Computed values

Ag$_{3}$Ru$_{5}$Te$_{10}$ [P2$_{1}$/c, No. 14], gap: HSE06, wavelength: 365, period: 100, width: 30, height: 150 / Meep, on r2SCAN+rVV10 / wire-grid extinction ratio at 365 nm: 44.5 dB / wire-grid transmittance at 365 nm: 61 %
K$_{2}$FeGeO$_{4}$ [C222$_{1}$, No. 20] / r2SCAN+U / density: 3.56 g/cm³ / energy above competing phases: 27 meV/atom
cubic antiperovskite Sr$_{3}$BiN / r2SCAN / theoretical band gap: 0.60 eV [measured: optical gap = 0.89 eV (at an unstated temperature, by diffuse reflectance, on a powder)]
TaFeRuIn [F$\bar{4}$3m, No. 216] / r2SCAN+rVV10 / magnetic moment: 0.00 μB/atom
LiC$_{5}$ [Cmmm, No. 65], spin-orbit: if heavy / isotropic Eliashberg theory in r2SCAN / superconducting temperature by isotropic Eliashberg theory in r2SCAN, with any correction for spin-orbit coupling: 1.5 K
PdPtZn$_{2}$ [P4/mmm, No. 123] / r2SCAN / bulk modulus: 179 GPa
Sc$_{4}$O$_{3}$N [Pm$\bar{3}$m, No. 221] / r2SCAN / shear modulus: 138 GPa / Young's modulus: 336 GPa
CdGeN2 [Pna21] / r2SCANh / theoretical least direct gap: 2.18 eV / theoretical band gap with spin-orbit coupling: 2.18 eV / density: 6.80 g/cm³ / energy above competing phases: -3 meV/atom